First-principles data

| Crystal | Space group | Method | Result | measured |
|---|---|---|---|---|
| Ba$_6$SrCa$_2$Zn$_3$ | Cmm2 | PET-OMAD-S (machine-learned potential) | Hill-averaged shear modulus G$_H$ 10.14 GPa; Young's modulus (Voigt–Reuss–Hill average) 24.30 GPa; highest Γ-point phonon frequency of the simulation cell 137.3 1/cm; formation energy referenced to the P4mm phases of Ba$_2$SrZn and Ba$_2$CaZn 1.776 meV/atom; Poisson's ratio from the Hill-averaged bulk and shear moduli 0.199; polycrystalline P-wave velocity 2.576 km/s | - |
| GaN (gallium nitride) | - | PET-OMAD-S (machine-learned potential) | Hill-averaged shear modulus G$_H$ 102.5 GPa; Young's modulus (Voigt–Reuss–Hill average) 258.9 GPa; highest Γ-point phonon frequency of the simulation cell 673.5 1/cm; Poisson's ratio from the Hill-averaged bulk and shear moduli 0.263; polycrystalline P-wave velocity 7.225 km/s; polycrystalline shear wave velocity 4.096 km/s | shear modulus 118 GPa, Young's modulus 295 GPa (nanoindentation), Poisson's ratio 0.23 (biaxial strain, survey of literature data, x-ray lattice strain), longitudinal speed of sound 7.799 km/s (single crystal, average of measured single-crystal elastic constants), transverse speed of sound 4.444 km/s (single crystal, average of measured single-crystal elastic constants) |
| LiMg$_3$Sc$_4$Pt$_4$ | P$\bar{1}$ | PET-MAD-S 1.6 (machine-learned potential) | Hill-averaged shear modulus G$_H$ 40.08 GPa; Young's modulus (Voigt–Reuss–Hill average) 105.0 GPa; highest Γ-point phonon frequency of the simulation cell 465.3 1/cm; formation energy referenced to the Cmcm phases of MgScPt and LiScPt -5.982 meV/atom; Poisson's ratio from the Hill-averaged bulk and shear moduli 0.310; polycrystalline P-wave velocity 4.284 km/s | - |
| Nb$_2$SiP | P4mm | PET-OMat-S (machine-learned potential) | Hill-averaged shear modulus G$_H$ 56.53 GPa; Young's modulus (Voigt–Reuss–Hill average) 151.0 GPa; elastic stiffness constant C$_{11}$ 256.5 GPa; elastic stiffness constant C$_{12}$ 99.92 GPa; elastic stiffness constant C$_{13}$ 89.61 GPa; elastic stiffness constant C$_{33}$ 312.2 GPa | - |
| PtCu$_3$ | P6$_3$/mmc | PET-OMAD-S (machine-learned potential) | Hill-averaged shear modulus G$_H$ 48.99 GPa; Young's modulus (Voigt–Reuss–Hill average) 135.2 GPa; total-energy difference E − E_Pm$\bar{3}$m 12.15 meV/atom; Poisson's ratio from the Hill-averaged bulk and shear moduli 0.380; polycrystalline P-wave velocity 4.413 km/s; polycrystalline shear wave velocity 1.940 km/s | - |
| H2AlBr5 | P1 | rVV10 | Hill-averaged shear modulus G$_H$ 5.61 GPa; Young's modulus (Voigt–Reuss–Hill average) 13.98 GPa; Poisson's ratio from the Hill-averaged bulk and shear moduli 0.245 | - |
| Ag2MnSnSe4 | I-42m | SevenNet-l3i5 (machine-learned potential) | Hill-averaged shear modulus G$_H$ 10.68 GPa; Young's modulus (Voigt–Reuss–Hill average) 29.63 GPa; elastic stiffness constant C$_{11}$ 49.01 GPa; elastic stiffness constant C$_{12}$ 39.82 GPa; elastic stiffness constant C$_{13}$ 40.45 GPa; elastic stiffness constant C$_{33}$ 59.81 GPa | - |
| AgCu$_2$SbS$_4$ | I$\bar{4}$2m | r²SCAN | Hill-averaged shear modulus G$_H$ 21.79 GPa; Young's modulus (Voigt–Reuss–Hill average) 59.20 GPa; elastic stiffness constant C$_{11}$ 87.99 GPa; elastic stiffness constant C$_{12}$ 61.55 GPa; elastic stiffness constant C$_{13}$ 60.24 GPa; elastic stiffness constant C$_{33}$ 87.01 GPa | - |
| MgHg$_4$Se$_2$Te$_3$ | R3m | PET-OMat-S (machine-learned potential) | Hill-averaged shear modulus G$_H$ 12.68 GPa; Young's modulus (Voigt–Reuss–Hill average) 34.02 GPa; elastic stiffness constant C$_{11}$ 57.49 GPa; elastic stiffness constant C$_{12}$ 26.46 GPa; elastic stiffness constant C$_{13}$ 23.08 GPa; elastic stiffness constant C$_{33}$ 61.36 GPa | - |
| Si6Sn2CGe3 | Fmm2 | PBEsol | Hill-averaged shear modulus G$_H$ 38.22 GPa; Young's modulus (Voigt–Reuss–Hill average) 98.06 GPa; highest Γ-point phonon frequency of the simulation cell 668.8 1/cm; formation energy referenced to the Fmm2 phases of Si$_2$CGe and Si$_2$SnGe 27.55 meV/atom; Poisson's ratio from the Hill-averaged bulk and shear moduli 0.283; polycrystalline P-wave velocity 5.551 km/s | - |
| Hf$_2$TiAlC$_4$ | Pmmm | SevenNet-l3i5 (machine-learned potential) | Hill-averaged shear modulus G$_H$ 147.0 GPa; Young's modulus (Voigt–Reuss–Hill average) 355.9 GPa; Poisson's ratio from the Hill-averaged bulk and shear moduli 0.211; polycrystalline P-wave velocity 6.820 km/s; polycrystalline shear wave velocity 4.129 km/s; Debye temperature Θ$_D$ from the average sound velocity 601.0 K | - |
| Al$_4$BAs$_3$Sb$_2$ | R3m | PET-OMat-S (machine-learned potential) | Hill-averaged shear modulus G$_H$ 30.56 GPa; Young's modulus (Voigt–Reuss–Hill average) 78.39 GPa; elastic stiffness constant C$_{11}$ 94.85 GPa; elastic stiffness constant C$_{12}$ 38.11 GPa; elastic stiffness constant C$_{13}$ 35.90 GPa; elastic stiffness constant C$_{33}$ 136.7 GPa | - |